DFT results

At the GGA-PBEsol level, AgRhPdZn [F-43m, #216] shows a lowest zone-center optical phonon frequency (negative if imaginary) of 146.6 cm-1.
At the r²SCAN level, In5NP3As [Imm2] shows an atomic volume of 23.8 A^3/atom.
According to HSE, Cu2HgSiSeS2Te [Cm] (-1.5% uniaxial strain along [100]) (remark: without LO-TO splitting) has an ω_max(Γ) of 477 cm-1.
At the rVV10 level, SnPbSeTe [P4/nmm] shows a highest zone-center phonon frequency of the computed cell of 113.7 cm-1.
At the HSE level, BaW2S6 [C2/m, #12] shows a ΔHf of -0.90 eV per atom.
According to r²SCAN, Sc3TiAu4 [P4/mmm, #123] (lattice fixed to that of Sc3TiIr4) has a mean nearest-neighbour (NN) spacing of 2.749 angstrom and a mean first-shell distance at the Au site of 2.929 angstrom.
According to AM05, Na2SrMgBi2 [P-4m2] (remark: without LO-TO splitting) has an ω_max(Γ) of 184 cm-1.
According to vdW-DF3-opt1, Ti5WIn2 [I4/mmm] has a N(E) within ~0.2 eV of EF of 1.141 states/eV per atom.
At the GGA-PBEsol level, Ir4P4Te3S [R3, #146] (remark: without LO-TO splitting) shows an ω_max(Γ) of 407 cm-1.
At the r²SCAN level, CaCuCN [P4/nmm, #129] shows a bulk resistivity at room temperature of 38.8 μΩ cm.
According to PBEsol+D3(BJ), PbCl4 [C2/c] has an atomic volume of 26.9 A^3/atom. In experiments on PbCl4 (C2/c), the volume is 30.40 Å³/atom (150 K, diffraction).
At the GGA-PBEsol level, Cd5ZnSeS3Te2 [Cm] (-3% biaxial strain in the (010) plane) (remark: without LO-TO splitting) shows an ω_max(Γ) of 306 cm-1.
According to rVV10, Ge2Sn3S4Se6 [P3m1] has an atomic volume of 24.2 A^3/atom.
According to r²SCAN, AgPS [Pnma, #62] ((001) in-plane biaxial strain of +2.4%, no out-of-plane cell relaxation) has a mean nearest-neighbour (NN) spacing of 2.202 angstrom, a shortest bond length from P to its first coordination sphere of 2.081 angstrom and a maximum distance from P to its first-shell neighbors of 2.443 angstrom.
According to GGA-PBEsol, NaAgHgGeSSe3 [P1, #1] (biaxial ε∥ = +2%, (010) plane) has a lowest zone-center optical phonon frequency (negative if imaginary) of 25.32 cm-1.
According to GGA-PBEsol, Co2GaAl [Fm-3m] has an electron-phonon mass enhancement parameter λ of 0.086 and an electron MFP at 300 K of 40.13 nm.
According to PET-MAD-S 1.6 (machine-learned potential), GaAlNAs [R3m, #160] (+2.4% [0001]/[11-20] shear strain) has an E_strain of 1.403 meV/atom and a tangential stress of 1.199 GPa.
According to GGA-PBEsol, Au3Pd2 [I4/mmm, #139] has a ΔHf of -0.08 eV per atom.
According to r2SCAN+D3(BJ)-ATM, NaTl-type LiAl (biaxial ε∥ = +2.25%, (110) plane) has a N(E) within ~0.2 eV of EF of 0.153 states/eV per atom, an average Fermi velocity of 5.435 10⁵ m/s, a ħω_p (directional average) of 2.676 eV, an E_strain of 6.410 meV/atom and a mean in-plane stress (negative in compression) of 2.812 GPa.
According to GGA-PBEsol, Cd4Zn4S5Se3 [P3m1, #156] (remark: doubtful) has a direction-averaged optical dielectric constant of 6.969, an isotropic average of the lattice thermal conductivity tensor at 300 K of 3.623 W/(m K), a lattice thermal conductivity perpendicular to the c axis at 300 K of 4.044 W/(m K), a κL along the c axis at 300 K of 2.781 W/(m K), a mean κ_lat of the monoisotopic crystal at T = 300 K of 3.713 W/(m K) and a static refractive index n(0) averaged over directions of 2.640.
According to optB86b-vdW, YAgGa [P-6m2, #187] has an atomic volume of 20.7 A^3/atom.
At the GGA-PBEsol level, LiCa2NS [P4/mmm, #123] (remark: doubtful) shows a harmonic mean of the directional hole effective masses of 0.439 m_e.
According to SG4, LaAu4Ag2 [I4/mmm] has a ΔHf of -0.41 eV per atom.
At the r2SCAN+SOC level, Ti4W [R-3m, #166] shows an atomic volume of 16.7 A^3/atom.